Zn$_{2}$Mg$_{2}$S$_{3}$Se (No. 156), on the lattice of Cd2Zn2S3Se; PBEsol0; theoretical band gap: 3.40 eV
HfSi$_{4}$C$_{5}$ (No. 82); HSE06@PBE; theoretical band gap: 2.57 eV
VMoS$_{2}$Te$_{2}$ (No. 156), +1.5% uniaxial strain along [1-100]; HSE; theoretical band gap: 0.00 eV
KTaO3 (Pm-3m), +3% uniaxial strain along [110]; GW (G₀W₀@PBE); theoretical band gap: 3.25 eV; vs measured: unstrained KTaO3 (Pm-3m): band gap = 3.55 eV (295 K, spectroscopic ellipsometry)
PbCuF$_{6}$ (No. 2), +0.75% shear strain between [001] and [100]; GGA-PBEsol; theoretical band gap: 0.00 eV
InSc$_{2}$N$_{3}$ (No. 12), +1.5% shear strain between [010] and [100]; GGA-PBEsol; theoretical band gap: 0.75 eV
Ca$_{3}$AsBi (No. 221); HSEsol; theoretical band gap: 0.36 eV
Zn$_{2}$MgO$_{3}$ (No. 8), +2% biaxial strain in the (010) plane; HSE06@PBE; theoretical band gap: 2.99 eV; vs measured: Zn2MgO3 (alloy, P63mc): band gap = 3.99 eV (film, optical transmission)
V$_{2}$STe$_{2}$ (No. 187); GGA-PBEsol; theoretical band gap: 0.00 eV
Sn$_{5}$GeSi$_{10}$ (No. 3), +1% biaxial strain in the (100) plane; HSE; theoretical band gap: 0.42 eV
Ni$_{4}$YLuSi$_{4}$ (No. 12); GGA-PBE; theoretical band gap: 0.00 eV
HgCd$_{2}$MgSe$_{4}$ (No. 25), +1.5% uniaxial strain along [010]; HSE06@PBE; theoretical band gap: 1.22 eV
GaB$_{3}$N$_{3}$P (No. 25); PBE0@PBE; theoretical band gap: 3.29 eV
Zn$_{4}$SiIBr$_{3}$ (No. 215); GGA-PBE; theoretical band gap: 0.00 eV
tetragonal NaTaO3 (P4/mbm); WC; theoretical band gap: 2.32 eV; vs measured: NaTaO3 (orthorhombic, Pnma): band gap = 4.1 eV (direct)
VNbC2 (P4/mmm), on the lattice of TaNbC2; GGA-PBE; theoretical band gap: 0.00 eV
Sc2In2Al3N7 (R3m), -1% biaxial strain in the (0001) plane; GGA-PBEsol; theoretical band gap: 0.76 eV
Al$_{3}$Ga$_{5}$Se$_{6}$S$_{2}$ (No. 156), +1% biaxial strain in the (0001) plane; HSE06@PBE; theoretical band gap: 1.56 eV
GeSi$_{4}$C$_{5}$ (No. 160); GGA-PBE; theoretical band gap: 1.56 eV
GaAl2N3 (C222), +3% biaxial strain in the (100) plane; DFT-LDA; theoretical band gap: 2.95 eV; vs measured: GaAl2N3 (alloy, P63mc): band gap = 4.87 eV (film, optical transmittance and reflectance)
Mg5ZnO6 (P-3m1); HSE06@PBE; theoretical band gap: 5.68 eV
BIn2N3 (P3m1); HSE06@PBE; theoretical band gap: 1.27 eV
Ga2S3 (R-3c); HSE; theoretical band gap: 1.31 eV; vs measured: Ga2S3 (Cc): band gap = 3.2 eV
Zn$_{4}$S$_{3}$Se (No. 156); RPBE; theoretical band gap: 1.50 eV
Pd$_{3}$YN$_{2}$I$_{2}$ (No. 9); GGA-PBE; theoretical band gap: 0.00 eV
W$_{3}$O$_{5}$S$_{4}$ (No. 38); rSCAN; theoretical band gap: 0.36 eV
TiZr$_{2}$Pb$_{3}$O$_{9}$ (No. 38), at 2 GPa; PBE0; theoretical band gap: 4.65 eV
GaBiO$_{3}$ (No. 194); LDA (VWN); theoretical band gap: 1.34 eV
GeSb2Se4, sheet; revTPSS (remark: doubtful: the gap is so narrow that the bands may be crossed or inverted); theoretical band gap: 0.10 eV
SnWS$_{4}$ (No. 187); HSE (remark: doubtful: the step to a band edge, which was taken from another method's bands, may not hold here); theoretical band gap: 0.55 eV
CSiGe (No. 8); GGA-PBE; theoretical band gap: 0.00 eV
AlGaAg$_{2}$O$_{4}$ (No. 12), on the lattice of Na2GaAlO4; RPBE; theoretical band gap: 0.30 eV